Simulation summary

Formula & Space group & expt. & Method & Calculated band gap [eV] \\
\hline
lutetium pyrosilicate & P-1, triclinic & Lu2Si2O7 (C2/m): optical gap 7.15 eV (10 K, exciton peak in synchrotron VUV luminescence excitation) & r2SCAN meta-GGA & 5.24 \\
Y2ScRu5B2 & P4/mbm & - & r2SCAN meta-GGA & 0.00 \\
KLiScBr$_{5}$ & C2/c, monoclinic & - & HSE06 hybrid DFT & 4.30 \\
ZrCoP & Pnma & - & HSE06 hybrid DFT & 0.00 \\